Calculated properties

crystal, space group, case, functional, remark, result, experiment
MgPtGa2, Cmcm, -, r2SCAN, -, E_f -0.64 eV per atom, -
UTa2N2, R-3m, -, r2SCAN, -, D_calc 15.16 g/cm^3; signed distance to the hull of all other phases (positive above) -6 meV per atom; atomisation energy per atom 7.42 eV per atom; electronic DOS g(E_F) 0.40 per eV per atom, -
Mo2Ir, Cmcm, -, r2SCAN+rVV10, -, E_f -0.06 eV per atom, -
MgNi4As2, P42/mnm, -, r2SCAN, -, magnetic moment per atom 0.00 μ_B/atom, -
Cs4AuTlSn3, Cc, -, HSE06, -, calculated E_gap 0.84 eV, -
K3Pt2O4, Cmcm, -, r2SCAN, the magnetic order is undecided, maximum local magnetic moment 0.24 μ_B; saturation magnetic polarisation J_s 0.07 T; energy change from FM to the most stable non-FM ordering 0.0 meV per magnetic atom, -
Fr2TiF6, R-3m, -, HSE06, -, calculated smallest valence-to-conduction band separation at the same k-point 7.31 eV; D_calc 5.12 g/cm^3; signed distance to the hull of all other phases (positive above) 6 meV per atom, -
rubidium ozonide, Amm2, -, r2SCAN, -, cell volume per atom 19.3 Å3/atom, -
Mn4F13, P1, -, r2SCAN+rVV10, -, calculated E_gap 0.35 eV, -
Zr5ZnSb3, P63/mcm, -, PET-MAD corrected by r2SCAN, -, latent heat of fusion per unit volume of the cold crystal 2.90 kJ/cm³, -
BaFe2S3, Amm2, -, HSE06, -, calculated smallest valence-to-conduction band separation at the same k-point 2.11 eV, -
W2CrB6, P6/mmm, -, r2SCAN, -, maximum local magnetic moment 2.31 μ_B; saturation magnetic polarisation J_s 0.00 T; Fermi-level spin polarization magnitude 0.0 %; energy change from FM to the most stable non-FM ordering -8 meV per magnetic atom, -
Ca2ZrCu4, R-3m, -, r2SCAN, -, D_calc 4.56 g/cm^3; atomisation energy per atom 3.74 eV per atom; electronic DOS g(E_F) 0.616 per eV per atom, -
HS2O4F3, P-1, -, r2SCAN+D4, -, E_f -1.39 eV per atom, -
CsRbO, P21/m, -, AFQMC on cohesion (against r2SCAN), -, ΔE_coh (AFQMC − DFT) 0.02 eV per atom, -
SrLuCuS3, Cmcm, -, HSE06, -, calculated smallest valence-to-conduction band separation at the same k-point 2.49 eV, -
Cu2HgS2, Amm2, -, r2SCAN, -, calculated E_gap 0.88 eV, -
ThB2C, R-3m, -, r2SCAN, -, E_f -0.59 eV per atom, -
MgMn2Ga2Ge, P4/nmm, -, r2SCAN+rVV10, -, E_f -0.22 eV per atom, -
CsLiMnTe2, I-4m2, -, r2SCAN+rVV10, -, cell volume per atom 31.8 Å3/atom, -
Be4WN4, R3m, -, PBE, -, cell volume per atom 7.8 Å3/atom, -
Rb2MnICl3, I4mm, -, r2SCAN+U, -, cell volume per atom 32.6 Å3/atom, -
LiPtAl2, Fm-3m, -, a learned potential, -, MLIP-relaxed energy of the most stable alternative polymorph from a structure search relative to the MLIP-relaxed crystal 89 meV per atom, -
Ca3N, P63/mcm, -, r2SCAN+rVV10, -, cell volume per atom 29.1 Å3/atom, -
KCuBr3, P21/c, -, r2SCAN+rVV10, -, magnetic moment per atom 0.00 μ_B/atom, -
Ni3Zn2Al, P4/mmm, -, r2SCAN, -, magnetic moment per atom 0.00 μ_B/atom, -
Gd3AlO6, Cmc21, -, PBE, -, calculated smallest valence-to-conduction band separation at the same k-point 3.28 eV, -
BaAu8As, Immm, -, r2SCAN, -, calculated E_gap 0.00 eV, -
K2CuTaS4, Fddd, -, HSE06, -, E_f -1.19 eV per atom, -
CaBi2, I41/amd, -, r2SCAN, -, D_calc 8.13 g/cm^3; signed distance to the hull of all other phases (positive above) 31 meV per atom; atomisation energy per atom 2.81 eV per atom; electronic DOS g(E_F) 0.41 per eV per atom, -
LiF, Immm, -, r2SCAN+rVV10, -, shear modulus 24 GPa; Young's modulus E 57 GPa, "LiF (Fm-3m): shear modulus 48.8 GPa; LiF (cubic, Fm-3m): Young's modulus 116 GPa (polycrystal, 293 K, isotropic average from single-crystal data)"
NaMnF5, C2/m, "double counting: following, kelvin: 600", "PBEsol+DMFT at 600 K, paramagnetic", -, largest long-lived local moment of the paramagnet along a single axis from dynamical mean-field theory 2.9 μ_B; maximum root-mean-square z component of the instantaneous local moment in DMFT 3.09 μ_B, -